{"compound": "YCoSi", "space_group": "Pnma", "method": "r²SCAN", "bulk modulus B [GPa]": 98}
{"compound": "cubic Ir (111)/bcc Ta (110), lattice match 2", "method": "r²SCAN+rVV10", "work of interfacial separation [J m⁻²]": 6.42, "minimum distance across the interface d_min [Å]": 2.50, "contact potential difference [eV]": 0.658}
{"compound": "cubic ZnS (111)B/hexagonal Si3N4 (0001), lattice match 2", "method": "r²SCAN+rVV10 with HSE06 band edges", "valence band discontinuity ΔE_v (positive if higher in ZnS) [eV]": -0.570, "conduction band discontinuity ΔE_c (positive if higher in ZnS) [eV]": -2.96}
{"compound": "monolayer GaSe on TiS2", "method": "r²SCAN+rVV10", "rigid work of separation [J m⁻²]": 0.239, "interfacial separation d_int [Å]": 3.40, "contact work function [eV]": 5.98, "vacuum-level shift ΔE_vac upon sheet adsorption [eV]": -0.272}
{"compound": "orthorhombic CaZrO3 (010) covered by L12 NbIr3 (100)", "method": "r²SCAN+rVV10 with HSE06 band edges", "remark": "this method failed a lab check: a barrier's change between two metals on one substrate", "φ_Bn [eV]": 2.05, "φ_Bp [eV]": 3.58}
{"compound": "cubic PbSe (100)/tetragonal RbN3 (001)", "method": "r²SCAN+rVV10 with HSE06 band edges", "valence band discontinuity ΔE_v (positive if higher in PbSe) [eV]": 2.65, "conduction band discontinuity ΔE_c (positive if higher in PbSe) [eV]": -2.60}
{"compound": "I4/mmm In(110) on I4/mmm Sr2ZnN2(001)", "method": "r²SCAN+rVV10", "minimum distance across the interface d_min [Å]": 2.33, "interface dipole potential [eV]": 3.02}
{"compound": "rock-salt LiF (100)/orthorhombic Bi2GeO5 (110)", "method": "r²SCAN+rVV10 with HSE06 band edges", "valence band discontinuity ΔE_v (positive if higher in LiF) [eV]": -2.58, "conduction band discontinuity ΔE_c (positive if higher in LiF) [eV]": 5.74}
{"compound": "interface of SiGe (Ge content 90.625%) with SiGe (Ge content 12.5%) (substrate: Si0.375Ge0.625(001))", "method": "HSE06 with spin–orbit coupling", "conduction band discontinuity ΔE_c (positive if higher in Si0.875Ge0.125) [eV]": -0.619, "valence band discontinuity ΔE_v (positive if higher in Si0.09375Ge0.90625) [eV]": 0.566, "theoretical band gap E_g of Si0.09375Ge0.90625 [eV]": 0.802, "theoretical band gap E_g of Si0.875Ge0.125 [eV]": 0.750}
{"compound": "rosiaite-type PbSb2O6 (11-20)/hexagonal MoTe2 (0001)", "method": "r²SCAN+rVV10 with HSE06 band edges", "valence band discontinuity ΔE_v (positive if higher in PbSb2O6) [eV]": -1.91, "conduction band discontinuity ΔE_c (positive if higher in PbSb2O6) [eV]": 0.101}
{"compound": "hexagonal K3Sb (0001) covered by hexagonal C (0001)", "method": "r²SCAN+rVV10 with HSE06 band edges", "remark": "this method failed a lab check: a barrier's change between two metals on one substrate", "φ_Bn [eV]": 0.648, "φ_Bp [eV]": 0.221}
{"compound": "Ca3Ir electrode on Al2O3", "method": "r²SCAN", "remark": "a learned potential made the glass; this method failed a lab check: effective work function on HfO₂", "EWF [eV]": 3.40}
{"compound": "cubic HfO2 (110)/β-SiB3 (010)", "method": "r²SCAN+rVV10 with HSE06 band edges", "valence band discontinuity ΔE_v (positive if higher in HfO2) [eV]": -2.93, "conduction band discontinuity ΔE_c (positive if higher in HfO2) [eV]": 0.316}
{"compound": "rutile SnO2", "space_group": "P42/mnm", "system": "(110) surface", "method": "r²SCAN", "depth of the valence band maximum below the vacuum level in semilocal DFT [eV]": 8.26, "depth of the conduction band minimum below the vacuum level in semilocal DFT [eV]": 6.49, "experimental value": "SnO2 (rutile, P42/mnm): ionisation energy = 8.5 eV, electron affinity = 4.5 eV (approximate, from conduction band minimum versus vacuum)"}
{"compound": "Ba3Ti electrode on HfO2", "method": "r²SCAN", "remark": "a learned potential made the glass; this method failed a lab check: effective work function on HfO₂", "EWF [eV]": 3.26}
{"compound": "bilayer with ZnPS3 on top of SnS2", "method": "r²SCAN+rVV10 with HSE06 band edges", "remark": "this method failed a lab check: barrier for holes", "valence band discontinuity ΔE_v (positive if higher in SnS2) [eV]": -0.639}